According to HSE, GeBr$_2$ (space group P$\bar{3}$m1) has a computed energy band gap of 3.0 eV.

At the r2SCAN+SOC level, WV$_3$S$_2$Se$_6$ (space group P3m1) shows a computed energy band gap of 0.0 eV.

As measured, Y2O3 (Ia-3) has a band gap of 5.6 eV (approximate value). At the HSE level, cubic Y2O3 (space group Ia-3) shows a computed energy band gap of 5.7 eV.

At the DFT-LDA level, RuWMoO$_8$ (space group Cm) (+1.5% biaxial strain in the (100) plane) shows a computed energy band gap of 0.0 eV.

According to HSE, AgSe (space group I4/m) (-2.4% uniaxial strain along [001]) has a computed energy band gap of 0.0 eV.

According to r2SCAN+SOC, Hf$_4$Mo (space group Fmmm) has a computed energy band gap of 0.0 eV.

In experiments on unstrained KTaO3 (Pm-3m), the band gap is 3.5 eV (powder, diffuse reflectance). At the r²SCAN level, perovskite KTaO$_3$ (+1% biaxial strain in the (110) plane, other dimensions held) shows a computed energy band gap of 2.5 eV.

As measured, SiP (Cmc21) has a band gap of 1.71 eV. According to HSE06+D3(BJ), SiP (space group R3m) has a computed energy band gap of 0.5 eV.

At the HSE level, Pb$_4$Zn$_4$Se$_7$Te (space group P3m1) shows a computed energy band gap of 0.4 eV.

According to HSE06+D3(BJ), Ta$_2$MoWS$_8$ (space group Pmm2) has a computed energy band gap of 0.0 eV.

According to HSE, NiSbSe$_4$ (space group C2/m) (at 0.5 GPa) has a computed energy band gap of 0.0 eV.

At the HSE06+D3(BJ) level, InGaSTe (space group R3m) shows a computed energy band gap of 1.4 eV.

According to HSE, SrYAgSe$_3$ (space group Cmcm) (+1% biaxial strain in the (100) plane) has a computed energy band gap of 2.2 eV.

According to r2SCANh, Be$_2$GeSiAs$_4$ (space group I$\bar{4}$) has a computed energy band gap of 1.3 eV.

According to r²SCAN, Cu$_2$SnS$_3$ (space group Immm) has a computed energy band gap of 0.0 eV.

At the r²SCAN level, CrRu$_2$ZnGa (space group Pmmn) shows a computed energy band gap of 0.0 eV.